First-principles data

trirutile WV2O6, Mo_{W}, 1 in 4 by DFT-r2SCAN (remark: doubtful) => substitution energy 0.5 eV
TaMnTe2, ultrathin sheet by DFT-PBEsol => cell parameter a 6.139 Å, unit-cell edge length b 7.839 Å, thickness between the outermost atoms 4.585 Å
Y2Pt4InAl, (10-10) film, about 8 Å thick, with Ni for the outermost Pt by HISS => electronic density of states near the Fermi level (within about 0.2 eV) 0.477 states/eV per atom
InGa6As7 (I-4m2), neutral In_{As} (site 1 of 4), 28-atom cell, from the pure elements by PBEsol+D3 (remark: doubtful: it includes the strain energy of another functional's geometry) => ΔE_f 2.3 eV
Ge2SbS3 (P-1) by r2SCAN+rVV10 => electronic density of states near the Fermi level (within about 0.4 eV) 0.183 states/eV per atom
(0001) TiMo4 surface (R-3m), 9.1 Å film by DFT (LDA) => vacuum work function 3.8 eV
rock-salt GaN (Fm-3m), Cd substituting for Ga, 1 in 27 by DFT (LDA) (remark: doubtful: the moment doesn't fit the electron count, so bands are partly filled on this k-mesh) => M_tot per cell 0.556 μ_B, highest spin magnetic moment among all atomic sites 0.039 μ_B
HfZrCS (R3m), (11-20) surface, 10.1 Å film by HISS => calculated E_gap 0.0 eV
(11-20) BaPtGa2 surface (R-3m), 4.3 Å film by DFT-r2SCAN => electronic density of states near the Fermi level (within about 0.2 eV) 0.522 states/eV per atom
ordered Hf0.5Zr0.5Al2 (F-43m) by DFT-r2SCAN => electronic density of states near the Fermi level (within about 0.4 eV) 0.329 states/eV per atom
(010) La2NiPtO6 surface (P2_1/c), 8.5 Å film by HSE12s => highest spin magnetic moment among all atomic sites 1.736 μ_B
CoIrPt4Al8 (C2/m) by DFT-r2SCAN => ΔH_f -1.0 eV atom⁻¹
V2MoSi (Ama2) by DFT-PBEsol => average volume per atom 13 A^3/atom
rock-salt strontium oxide by DFT-PBEsol => average volume per atom 17 A^3/atom; vs experimental value: volume 17.19 Å³/atom (298 K, diffraction)
(010) Ag2AsS3 surface (Imm2), 17.1 Å film by r2SCAN+D3(BJ)-ATM (remark: doubtful: it includes the strain energy of another functional's geometry) => γ_surf 0.4 J/m²
(001) VIr2Al8 surface (Immm), 11.1 Å film by DFT-HSE06 => calculated E_gap 0.0 eV